First-principles data

Calculations on Co₃BeTa₂ (space group R3̄m, #166) with MACE-MPA-0 (machine-learned potential) yield a V/N of 12.2 Å^3/atom.
Calculations on WC (space group Fm-3m) with LDA yield a V/N of 10.0 Å^3/atom. Experiment gives WC (P-6m2) a volume of 10.32 Å³/atom (diffraction).
Calculations on TaLa₂NaO₆ (space group R3, #146) with MACE-MPA-0+D3(BJ) (machine-learned potential) yield a V/N of 14.4 Å^3/atom.
With SevenNet-0 (machine-learned potential), we obtain for chalcopyrite zinc silicon arsenide (at 2 GPa) a V/N of 21.8 Å^3/atom.
With r²SCAN, we obtain for AuRb₂Cl (space group Cmcm, #63) (-2.4% uniaxial strain along [010]) a V/N of 36.1 Å^3/atom.
Calculations on fluorite ceria with LDA+U yield a V/N of 13.2 Å^3/atom. As measured, it has a volume of 13.18 Å³/atom (298 K, diffraction).
Calculations on ordered Hf₀.₇₅Zr₀.₂₅O₂ (space group P4̄3m, #215) with PBEsol yield a V/N of 10.9 Å^3/atom.
With PBEsol, we obtain for ordered Cd₀.₂₅Hg₀.₇₅Se₀.₇₅Te₀.₂₅ (space group R3m, #160) a V/N of 30.0 Å^3/atom.
With MS0, we obtain for B₃AlP₃As (space group Amm2, #38) a V/N of 14.4 Å^3/atom.
Calculations on Cu2P (space group Fm-3m) with PET-OMAD-S (machine-learned potential) yield a V/N of 13.2 Å^3/atom.
Calculations on Mg3P2 (space group P-3m1) with PBEsol yield a V/N of 19.2 Å^3/atom. In experiments on Mg3P2 (Pn-3m), the volume is 20.75 Å³/atom (diffraction).
With PBEsol, we obtain for Ga4P2AsSb (space group P-4m2) a V/N of 22.7 Å^3/atom.